First-principles data

trigonal ordered In0.5Al0.5P (space group P3m1, No. 156) by TASK -> calculated min. direct gap 2.718 eV; vs measured: In0.5Al0.5P (alloy, F-43m): smallest direct gap 2.69 eV (film, 5 K)
Pt2NiCu3 (space group P-3m1) by PBEsol -> net magnetic moment μ 0.15 μB/atom
orthorhombic ordered Al0.125In0.125Ga0.75Sb0.75As0.25 (space group Imm2, No. 44) by r²SCAN -> unit-cell parameter a 8.605 Å, lattice constant b 8.609 Å, c 12.18 Å, ρ 5.300 g/cm^3, mean nearest-neighbour (NN) spacing 2.594 Å, smallest first-neighbour distance of antimony 2.621 Å
tetragonal Sc2MnAlO6 (space group P4/mmm, No. 123), at 8 GPa by PET-OMat-S (machine-learned potential) -> average volume per atom 9.8 Å³ per atom
K2MnF4 (space group I4/mmm), -0.5% biaxial strain in the (001) plane by PBEsol -> net magnetic moment μ 0.00 μB/atom
Pt2Pd2GeSi3 (space group Pm) by PET-OMAD-S (machine-learned potential) -> G_VRH 61.78 GPa, Hill-averaged Young's modulus 164.7 GPa
trigonal ordered Cd0.5Zn0.5S0.75Se0.25 (space group P3m1, No. 156), +1.5% biaxial strain in the (0001) plane, other dimensions held by PBE -> calculated min. direct gap 0.849 eV
1T-hafnium diselenide, -0.5% uniaxial strain along [11-20] by GW (G₀W₀@PBE) -> calculated min. direct gap 2.077 eV; vs measured: unstrained HfSe2 (1T, P-3m1): smallest direct gap 2.02 eV (reflectivity)
triclinic AlCu (space group P-1, No. 2) by PBE -> density of electronic states g(E) within roughly 0.2 eV on either side of the Fermi level 0.222 states/eV per atom
Mg2CoMnO5 (space group Ima2) by PBE+U -> formation enthalpy -2.20 eV per atom
Mg5MnSe2Te4 (space group Cm) by MACE-MPA-0 (machine-learned potential) (remark: without LO-TO splitting) -> ω_max(Γ) 256 1/cm
monoclinic Ag2PNS4 (space group Cm, No. 8) by PBE+D3(BJ) -> average volume per atom 18.6 Å³ per atom
AuCdPb8 (space group C222) by PBE (remark: doubtful) -> density of electronic states g(E) within roughly 0.2 eV on either side of the Fermi level 0.403 states/eV per atom
triclinic Y6CoBr10 (space group P-1, No. 2), -3% uniaxial strain along [100] by PBEsol (remark: doubtful: the cells may differ in a second way, such as a distortion that only some of them made, so their differences needn't come from the stated change) -> lattice constant b 8.949 Å, c 8.982 Å, ρ 4.609 g/cm^3, mean nearest-neighbour (NN) spacing 2.735 Å, smallest first-neighbour distance of cobalt 2.526 Å, maximum distance from Co to its first-shell neighbors 2.621 Å
trigonal ordered W0.5Mo0.5B2 (space group P-3m1, No. 164), -1.2% biaxial strain in the (0001) plane by PBEsol -> average volume per atom 8.9 Å³ per atom
indium(III) bromide, ultrathin sheet by rSCAN -> electron affinity χ 4.21 eV
trigonal ordered Zr0.5Hf0.5S1.5Se0.5 (space group P3m1, No. 156) by PBE+D3(BJ) -> average volume per atom 22.3 Å³ per atom
Na2MgGeO4 (space group Pmm2), on the lattice of Na2CdGeO4 by PBEsol (remark: doubtful: the gap is so narrow that the bands may be crossed or inverted) -> calculated min. direct gap 0.069 eV
monoclinic ordered KTa0.5Nb0.5O3 (space group Pm, No. 6) by SCAN (remark: doubtful: it includes the strain energy of another functional's geometry) -> formation enthalpy -2.83 eV per atom
monoclinic ordered MoReS2.5Se1.5 (space group Pm, No. 6), +4.5% shear strain between [010] and [001] by optB88-vdW (remark: doubtful: the cells may differ in a second way, such as a distortion that only some of them made, so their differences needn't come from the stated change) -> density of electronic states g(E) within roughly 0.4 eV on either side of the Fermi level 0.465 states/eV per atom
W3Ag (space group P2/m), at 5 GPa by WC -> density of electronic states g(E) within roughly 0.2 eV on either side of the Fermi level 0.647 states/eV per atom
hexagonal strontium zirconate (space group P6_3/mmc, No. 194) by PBEsol -> directional harmonic mean hole mass ⟨1/m_h*⟩⁻¹ 1.578 m₀
orthorhombic PbCd2S3 (space group Cmmm, No. 65) by PET-OMat-S (machine-learned potential) -> average volume per atom 26.3 Å³ per atom
orthorhombic Tb2MnS4 (space group Cmc2_1, No. 36) by PBE -> formation enthalpy -1.90 eV per atom
Mg3VN3 (space group Cmcm) by PET-OMAD-S (machine-learned potential) -> formation enthalpy -0.90 eV per atom
MoSSe (space group P-3m1) by PBE+rVV10L -> calculated energy gap 0.74 eV; vs measured: MoSSe (P3m1): band gap 1.96 eV (film, 1 layer, 13 K, scanning tunnelling spectroscopy)
rhombohedral Sn2SiC (space group R3m, No. 160), at 4 GPa by rev-vdW-DF2 -> calculated energy gap 0.00 eV
orthorhombic PbHg4S5 (space group Imm2, No. 44), -1% biaxial strain in the (100) plane by PET-OMat-S (machine-learned potential) -> average volume per atom 28.4 Å³ per atom
orthorhombic ordered Sn0.5Si0.5O2 (space group Cmmm, No. 65), +1% biaxial strain in the (010) plane by SevenNet-l3i5 (machine-learned potential) -> ΔE vs. the undeformed cell 4.143 meV/atom, average in-plane stress (tensile positive) 6.402 GPa
tetragonal ordered W0.5Mo0.5O3 (space group P4/mmm, No. 123) by LDA (remark: doubtful: the gap is so narrow that the bands may be crossed or inverted) -> calculated energy gap 0.12 eV
hexagonal ordered Ta0.5Nb0.5Co2 (space group P-6m2, No. 187), no spin by PBEsol -> density of electronic states g(E) within roughly 0.4 eV on either side of the Fermi level 1.508 states/eV per atom
fluorite-type CoSi2 (space group Fm-3m) by PBE -> average volume per atom 12.9 Å³ per atom; vs measured: volume 12.87 Å³/atom (diffraction)